Simulation summary

In the lab, unstrained K2SiF6 (Fm-3m) shows a volume of 14.99 Å³/atom (diffraction).
Q: What does PBE give for cubic K2SiF6 (Fm-3m) (+2% biaxial strain in the (001) plane)?
A: The average volume per atom is 16 Å³ per atom.

Q: What does PET-MAD-S 1.6 (machine-learned potential) give for TaNbBi₂O₁₀ (Pm)?
A: The average volume per atom is 15 Å³ per atom.

When unstrained ZrO2 (P42/nmc) is measured, the volume is 11.13 Å³/atom (diffraction).
Task: estimate the PBEsol result for t-ZrO₂ (uniaxial strain ∥ [100]: +1%).
Answer: average volume per atom 11 Å³ per atom

As measured, unstrained NiGe (Pnma) has a volume of 13.40 Å³/atom (diffraction).
Task: estimate the PET-OMat-S (machine-learned potential) result for orthorhombic NiGe (uniaxial strain ∥ [100]: -1.5%).
Answer: average volume per atom 14 Å³ per atom

As measured, Sn (Fd-3m) has a volume of 34.19 Å³/atom (diffraction).
Task: estimate the PBEsol result for gray tin (Sn).
Answer: average volume per atom 35 Å³ per atom

Q: What does PET-MAD-S 1.6 (machine-learned potential) give for HfTa₂MoC₄ (R3m)?
A: The average volume per atom is 11 Å³ per atom.

Q: What does PBEsol give for Hg₂SSe (Pmn2₁)?
A: The average volume per atom is 27 Å³ per atom.

As measured, NiSi (Pnma) has a volume of 12.10 Å³/atom (diffraction).
Q: What does GFN1-xTB (tight binding) give for NiSi (P6₃/mmc) (starting prototype: NiAs)?
A: The average volume per atom is 14 Å³ per atom.

Q: What does LDA give for Na₆CS (P6̄m2)?
A: The average volume per atom is 20 Å³ per atom.

Task: estimate the AM05 result for HfWO5 (Pm).
Answer: average volume per atom 13 Å³ per atom

Q: What does MACE-MPA-0 (machine-learned potential) give for LuYAl₂O₆ (P4/mmm)?
A: The average volume per atom is 10 Å³ per atom.

Q: What does rev-vdW-DF2 give for W3MoTe8 (Pmm2) (-1.5% biaxial strain in the (010) plane)?
A: The average volume per atom is 25 Å³ per atom.